First-principles data

GeSnS2Se2 (space group Cm) / rVV10 (remark: doubtful: it relaxed to a cell whose proportions differ from the given one's by over 8%) / volume 23.7 Å³ per atom
Al1 B1 Ga1 P3 (space group P3m1) / vdW-DF-cx / calculated VBM–CBM gap 0.96 eV
H1 I1 O1 Th1 (space group R-3m) / rVV10 / volume 20.2 Å³ per atom
Au1 Rb1 Se2 Te1 (space group C2/c) / r²SCAN / harmonic mean of the directional hole effective masses 0.709 m0 / ω_max(Γ) of the simulation cell 229.1 cm^-1
Ag1 Al3 Zr4 (space group Pmmm) / HSE / volume 19.4 Å³ per atom
Cd1 I4 Nb1 (space group C2/m) / r2SCAN+D3(BJ) / minimum optical phonon frequency ω_min at the Γ point (imaginary modes negative) 47.74 cm^-1
HfTiGe2O8 (space group I-4), on the lattice of HfZrGe2O8 / mBJ / calculated VBM–CBM gap 3.42 eV
S3 Ti1 (space group Cmcm) / LDA (VWN) (remark: doubtful: the gap is so narrow that the bands may be crossed or inverted) / calculated lowest direct bandgap 0.054 eV [experimental value: S3 Ti1 (P21/m): band gap 0.9 eV (77 K, photocurrent spectroscopy)]
IrRhAl2 (space group Fm-3m) / PBEsol+DMFT / largest paramagnetic-state d-shell local moment at long times 0.042 μB / instantaneous d-shell moment (maximum over sites) 1.129 μB / quasiparticle mass enhancement 1.054
Ru1 Si1 (space group Pnma), in the unit cell of PtSi / OFR2 / electronic density of states near the Fermi level (within about 0.2 eV) 0.914 states/eV per atom
pyrite-type ZnS2 / HSE (remark: doubtful: it includes the strain energy of another functional's geometry) / formation energy -0.47 eV per atom
Al3BN2P2 (space group P-4m2), +2.4% biaxial strain in the (001) plane, other dimensions held / HSE / calculated VBM–CBM gap 1.32 eV
Al2 As3 Bi1 Ga2 (space group Cmm2) / PET-OMAD-S (machine-learned potential) (remark: without LO-TO splitting) / ω_max(Γ) 337 cm^-1
CaGa2O4 (space group Fd-3m) / DFT-LDA / formation energy -2.54 eV per atom
C1 N1 Ru2 Ti2 (space group Imm2) / mBEEF / electronic density of states near the Fermi level (within about 0.2 eV) 0.579 states/eV per atom
Be1 Pb1 S4 Zn2 (space group P3m1) / DFT-LDA / formation energy -0.74 eV per atom
Al2 As1 In2 P3 (space group R3m), +3% isotropic strain within the (0001) plane / HSE / calculated lowest direct bandgap 1.535 eV / energy relative to the unstrained structure 20.20 meV/atom / average in-plane stress (tensile positive) 4.374 GPa
InBPSb (space group R3m) / GGA-PBEsol / c13 36.62 GPa / c33 184.9 GPa / c44 37.19 GPa / ν_VRH 0.249 / empirical Vickers hardness estimate 7.020 GPa / polycrystalline longitudinal sound velocity 5.083 km s⁻¹
Al1 As5 Ga1 In2 Sb1 (space group Cm), uniaxial strain ∥ [001]: +4.5%, transverse dimensions constant / GGA-PBEsol (remark: without LO-TO splitting) / ω_max(Γ) 324 cm^-1
Al5 N2 P3 (space group R3m), -0.8% [11-20] uniaxial strain / r²SCAN / energy relative to the unstrained structure 0.493 meV/atom / applied uniaxial stress (σ > 0 for tension) -1.232 GPa
Ge2 O7 Y2 (space group C2/m), -1% isotropic strain within the (001) plane / r²SCAN (remark: without LO-TO splitting) / ω_max(Γ) 976 cm^-1
C2 Zr3 (space group P-3m1) / rev-vdW-DF2 (remark: without LO-TO splitting) / ω_max(Γ) 565 cm^-1
CN (space group Pnnm) / r²SCAN / volume 6.1 Å³ per atom
Ba1 Co1 Rh1 Sb2 (space group I-4m2) / GGA-PBEsol (remark: without LO-TO splitting) / ω_max(Γ) 225 cm^-1
K2 Li1 Na1 S2 (space group C2) / PET-OMAD-S (machine-learned potential) / volume 25.3 Å³ per atom
Au8 Fe1 Mn1 Sc2 (space group I4/mmm) / r2SCAN+rVV10 / volume 17.2 Å³ per atom
Fr2MoAgBr6 (space group Fm-3m) / r²SCAN / harmonic mean of the directional hole effective masses 2.418 m0 / maximum site-projected spin moment 2.426 μB
Co2 Cu2 Ni1 Pt1 (space group P4/mmm) / r²SCAN / electronic density of states near the Fermi level (within about 0.4 eV) 0.821 states/eV per atom / spin polarization around the Fermi energy -54.09 % / maximum site-projected spin moment 2.057 μB
Ge2 N2 S1 (space group I4/mmm) / WC / electronic density of states near the Fermi level (within about 0.2 eV) 0.408 states/eV per atom
Cr2 Mn1 Ta1 (space group F-43m) / LAK / electronic density of states near the Fermi level (within about 0.2 eV) 0.413 states/eV per atom / mean Fermi speed 2.677 10⁵ m/s
w-BN, -0.5% isotropic strain within the (11-20) plane / GGA-PBEsol / energy relative to the unstrained structure 1.064 meV/atom / average in-plane stress (tensile positive) -5.316 GPa
Al2 Ga1 Sb3 (space group C222) / GGA-PBEsol / volume 29.0 Å³ per atom